First-principles data

Ni2Si [Fm-3m] | GGA-PBE | density: 6.419 g/cm³ | mean distance to the nearest neighbour: 2.303 Å | lattice constant a: 5.320 Å | mean distance from the Ni site to its 4 nearest neighbours: 2.303 Å [measured: Ni2Si (Pnma): density = 7.44 g/cm³]
PtCoPd [Imm2] | GGA-PBEsol | density: 14.74 g/cm³ | mean distance to the nearest neighbour: 2.626 Å | lattice constant a: 2.684 Å | lattice constant b: 3.724 Å | mean distance from the Pt site to its 12 nearest neighbours: 2.677 Å
CNdRh3 [Pm-3m], +0.75% biaxial strain in the (001) plane | GGA-PBEsol | density: 10.56 g/cm³ | mean distance to the nearest neighbour: 2.258 Å | shortest distance from Nd to its first shell of neighbours: 2.950 Å | longest distance from Nd to its first shell of neighbours: 2.971 Å | strain normal to the (001) plane: -0.731 %
HfN4SiZr2 [Pmm2] | r²SCAN | density: 8.372 g/cm³ | mean distance to the nearest neighbour: 2.111 Å | lattice constant a: 3.006 Å | lattice constant b: 4.493 Å | lattice constant c: 6.536 Å | mean distance from the Si site to its 6 nearest neighbours: 2.062 Å
ordered Pb3P0.5As1.5 [R-3m] | GGA-PBEsol | density: 7.732 g/cm³ | mean distance to the nearest neighbour: 2.928 Å | lattice constant a: 9.599 Å | lattice constant c: 12.10 Å | mean distance from the Pb site to its 4 nearest neighbours: 2.969 Å
S2Se6VZr3 [Pm] | PBE+D3(BJ) | density: 5.327 g/cm³ | mean distance to the nearest neighbour: 2.554 Å | lattice constant a: 6.270 Å | lattice constant b: 3.620 Å | lattice constant c: 11.85 Å | β of the conventional cell: 90.57 °
rocksalt AsTb, -0.75% biaxial strain in the (001) plane | GGA-PBEsol | density: 8.249 g/cm³ | mean distance to the nearest neighbour: 2.858 Å | shortest distance from Tb to its first shell of neighbours: 2.858 Å | longest distance from Tb to its first shell of neighbours: 2.882 Å | strain normal to the (001) plane: 0.093 %
GaInAl2N4 [P4/mmm] | GGA-PBEsol | density: 6.202 g/cm³ | mean distance to the nearest neighbour: 2.039 Å | lattice constant a: 3.040 Å | lattice constant c: 8.532 Å | mean distance from the Ga site to its 6 nearest neighbours: 2.101 Å
In6N5P [P31m] | GGA-PBEsol | density: 6.496 g/cm³ | mean distance to the nearest neighbour: 2.186 Å | lattice constant a: 6.293 Å | lattice constant c: 5.887 Å | mean distance from the In site to its first shell of neighbours: 2.190 Å
ordered NaBr0.75Cl0.25 [Pm-3m], +2% biaxial strain in the (001) plane | r²SCAN | density: 2.941 g/cm³ | mean distance to the nearest neighbour: 2.907 Å | shortest distance from Cl to its first shell of neighbours: 2.907 Å | longest distance from Cl to its first shell of neighbours: 2.986 Å | strain normal to the (001) plane: -0.679 %
Br6Cs2InY [Fm-3m] | GGA-PBEsol | density: 3.948 g/cm³ | mean distance to the nearest neighbour: 3.066 Å | lattice constant a: 11.69 Å | mean distance from the In site to its 6 nearest neighbours: 3.086 Å
MnO6Sr2V [P4/mmm] | GGA-PBEsol | density: 5.685 g/cm³ | mean distance to the nearest neighbour: 2.043 Å | lattice constant a: 3.825 Å | lattice constant c: 7.530 Å | mean distance from the Mn site to its 6 nearest neighbours: 1.907 Å
ordered Cd0.5Zn0.5Ga2O4 [F-43m], +2% uniaxial strain along [001] | GGA-PBEsol | density: 6.312 g/cm³ | mean distance to the nearest neighbour: 2.002 Å | shortest distance from Ga to its first shell of neighbours: 1.980 Å | longest distance from Ga to its first shell of neighbours: 2.056 Å | mean transverse strain: -0.785 %
Bi2O6RuTi [R3] | GGA-PBEsol | density: 9.288 g/cm³ | mean distance to the nearest neighbour: 2.058 Å | lattice constant a: 5.715 Å | lattice constant c: 12.57 Å | mean distance from the Ti site to its 6 nearest neighbours: 1.970 Å
fcc Ti | GGA-PBE | density: 4.603 g/cm³ | mean distance to the nearest neighbour: 2.901 Å | lattice constant a: 4.103 Å | mean distance from the Ti site to its 12 nearest neighbours: 2.901 Å [measured: Ti (fcc, Fm-3m): a = 4.02 Å (film, nanostructure, nanocrystalline, initial growth stage, ion-beam sputtered); Ti (hexagonal, P63/mmc): density = 4.54 g/cm³]
Cl6Li3W [Fm-3m] | GGA-PBEsol | density: 3.159 g/cm³ | mean distance to the nearest neighbour: 2.577 Å | lattice constant a: 9.574 Å | mean distance from the Cl site to its 2 nearest neighbours: 2.394 Å
Cu2O [Pn-3m], -1.2% biaxial strain in the (001) plane | GGA-PBEsol | density: 6.315 g/cm³ | mean distance to the nearest neighbour: 1.829 Å | shortest distance from Cu to its first shell of neighbours: 1.829 Å | longest distance from Cu to its first shell of neighbours: 1.829 Å [measured: unstrained Cu2O (cuprite, Pn-3m): density = 5.9 g/cm³]
CoO6Pb2Te [Fm-3m], +1% biaxial strain in the (001) plane | GGA-PBE (remark: not the ground state) | density: 8.749 g/cm³ | mean distance to the nearest neighbour: 2.143 Å | shortest distance from Pb to its first shell of neighbours: 2.849 Å | longest distance from Pb to its first shell of neighbours: 2.885 Å | strain normal to the (001) plane: -1.593 % [measured: unstrained CoO6Pb2Te (cubic, Fm-3m): density = 8.994 g/cm³ (single crystal, X-ray density from cell)]
HfVTi2O8 [Cmm2] | GGA-PBEsol | density: 5.868 g/cm³ | mean distance to the nearest neighbour: 1.941 Å | lattice constant a: 6.510 Å | lattice constant b: 6.576 Å | lattice constant c: 5.991 Å | mean distance from the V site to its 6 nearest neighbours: 1.931 Å
CaAu2Si2 [I4/mmm] | GGA-PBEsol | density: 8.790 g/cm³ | mean distance to the nearest neighbour: 2.591 Å | lattice constant a: 4.308 Å | lattice constant c: 9.979 Å | mean distance from the Au site to its 4 nearest neighbours: 2.536 Å [measured: a = 4.32, c = 10.02 Å (diffraction)]
TiO2 [Pca21], at 6 GPa | r²SCAN | density: 4.434 g/cm³ | mean distance to the nearest neighbour: 1.860 Å | shortest distance from Ti to another atom: 1.860 Å [measured: TiO2 (rutile, P42/mnm) at ambient pressure: density = 4.3 g/cm³ (298 K)]
ordered Ba0.5Ca0.5SnO3 [Imm2] | GGA-PBEsol | density: 6.316 g/cm³ | mean distance to the nearest neighbour: 2.153 Å | lattice constant a: 5.784 Å | lattice constant b: 8.074 Å | lattice constant c: 5.752 Å | mean distance from the Sn site to its 6 nearest neighbours: 2.076 Å
GaLaO3 [Pm-3m] | GGA-PBE | density: 7.125 g/cm³ | mean distance to the nearest neighbour: 2.117 Å | lattice constant a: 3.911 Å | shortest distance from Ga to another atom: 1.955 Å [measured: GaLaO3 (perovskite, Pnma): density = 7.208 g/cm³ (from unit-cell volume)]
NbO6Pb2Zr [P4mm] | GGA-PBEsol | density: 8.284 g/cm³ | mean distance to the nearest neighbour: 2.111 Å | lattice constant a: 4.094 Å | lattice constant c: 8.307 Å | mean distance from the Nb site to its 6 nearest neighbours: 2.039 Å
I6MoV [P-31m] | rVV10 | density: 5.394 g/cm³ | mean distance to the nearest neighbour: 2.790 Å | lattice constant a: 7.064 Å | lattice constant c: 6.470 Å | mean distance from the I site to its 2 nearest neighbours: 2.796 Å
CSn [P-6m2] | r²SCAN | density: 7.532 g/cm³ | mean distance to the nearest neighbour: 2.440 Å | lattice constant a: 3.318 Å | lattice constant c: 3.023 Å | shortest distance from Sn to another atom: 2.440 Å
Mo6SbSe8 [R-3] | GGA-PBEsol | density: 7.342 g/cm³ | mean distance to the nearest neighbour: 2.538 Å | lattice constant a: 9.440 Å | lattice constant c: 11.69 Å | mean distance from the Se site to its 4 nearest neighbours: 2.597 Å
FeSe [F-43m] | rev-vdW-DF2 (remark: not the ground state) | density: 6.193 g/cm³ | mean distance to the nearest neighbour: 2.273 Å | lattice constant a: 5.249 Å | shortest distance from Fe to another atom: 2.273 Å [measured: FeSe (P4/nmm): density = 6.7 g/cm³ (300 K)]
Al4Pb [R-3m] | GGA-PBE | density: 5.078 g/cm³ | mean distance to the nearest neighbour: 2.875 Å | lattice constant a: 3.149 Å | lattice constant c: 36.00 Å | mean distance from the Pb site to its 12 nearest neighbours: 3.241 Å
AlP [P63/mmc] | rev-vdW-DF2 | density: 1.920 g/cm³ | mean distance to the nearest neighbour: 2.273 Å | lattice constant a: 3.938 Å | lattice constant c: 7.467 Å | mean distance from the Al site to its 3 nearest neighbours: 2.273 Å [measured: AlP (cubic, F-43m): density = 2.4 g/cm³ (300 K)]
TiGeO4 [P-421m] | GGA-PBEsol | density: 5.151 g/cm³ | mean distance to the nearest neighbour: 1.905 Å | lattice constant a: 4.497 Å | lattice constant c: 5.883 Å | mean distance from the Ti site to its 6 nearest neighbours: 1.953 Å
Bi2InTl [P3m1] | GGA-PBEsol | density: 7.821 g/cm³ | mean distance to the nearest neighbour: 2.931 Å | lattice constant a: 4.793 Å | lattice constant c: 7.866 Å | mean distance from the Tl site to its 4 nearest neighbours: 2.956 Å